We ran PBEsol+D3 on AlGaAsSb (Pmm2, no. 25) (pressurized to 3 GPa) and found that its calculated E_g (direct) is 0.506 eV.

When Sn2CN4 (Aea2) is calculated with r2SCAN, the maximum distance from N to its first-shell neighbors is 2.042 Å.

We ran HSE06 on L12 Pt3Ni (remark: doubtful: the run may have ended in a false, metastable or unconverged electronic or spin state) and found that its DOS within ~0.2 eV of E_F is 0.744 states/eV per atom, its spin polarisation of the electronic states near the Fermi level is -43.38 % and its maximum site-projected spin moment is 1.328 Bohr magnetons.

When titanium disulfide (P6_3mc, no. 186) is calculated with HSE06+D3(BJ), the calculated VBM–CBM gap is 0.5 eV. In experiments on TiS2 (CdI2 type, P-3m1), the band gap is 0.3 eV (single crystal).

When Al3NP2 (P-4m2, no. 115) (-1.5% strain applied along the [001] axis) is calculated with r²SCANh, the calculated E_g (direct) is 1.368 eV, the E(ε) − E(0) is 1.079 meV/atom and the uniaxial tensile stress (negative in compression) is -1.341 GPa.

We ran r²SCAN+D3(BJ) on GaBNAs (P-6m2, no. 187) ((0001)-plane biaxial strain: -1%) and found that its E(ε) − E(0) is 5.941 meV/atom and its average of the two in-plane principal stresses (tension taken as positive) is -5.821 GPa.

When Ge4Se3S (Cm, no. 8) is calculated with optB88-vdW (remark: doubtful), the electron band mass is 0.25 m_e.

When Re4S4Te3Se (R3m, no. 160) is calculated with r2SCAN, the V/N is 21 Å³ per atom.

When lithium indium telluride (P3m1, no. 156) is calculated with WC, the harmonic average of the effective mass of holes over crystal directions is 0.372 m_e.

We ran PBEsol on monoclinic BaCO3 (P21/m) and found that its V/N is 15 Å³ per atom. As measured, BaCO3 (Pnma) has a volume of 15.23 Å³/atom (298 K, diffraction).

When AlPSnS (P3m1, no. 156) is calculated with LDA, the polycrystalline shear modulus in the Voigt-Reuss-Hill approximation is 21.42 GPa, the E_Hill is 53.14 GPa, the elastic stiffness coefficient c11 is 112.0 GPa, the elastic stiffness coefficient c12 is 29.28 GPa and the elastic stiffness coefficient c13 is 18.82 GPa.

We ran SevenNet-0 (machine-learned potential) on CoCa3O6 (C2/m, no. 12) and found that its frequency of the lowest Γ-point optical mode (negative values denote imaginary frequencies) is -35.26 cm-1.

When Mo5NbZr2 (C2/m, no. 12) is calculated with optB86b-vdW, the DOS within ~0.2 eV of E_F is 0.895 states/eV per atom.

When Ru3Sc2Ta (P4/mmm, no. 123) (lattice fixed to that of TaTi2Ru3) is calculated with PBEsol, the frequency of the lowest Γ-point optical mode (negative values denote imaginary frequencies) is 97.06 cm-1.

We ran HSE06 on PdCu2 (P-3m1) and found that its V/N is 13 Å³ per atom.

When FeGa2Si (P63/mmc) (-1.2% biaxial strain in the (0001) plane) is calculated with HISS, the frequency of the lowest Γ-point optical mode (negative values denote imaginary frequencies) is 112.0 cm-1.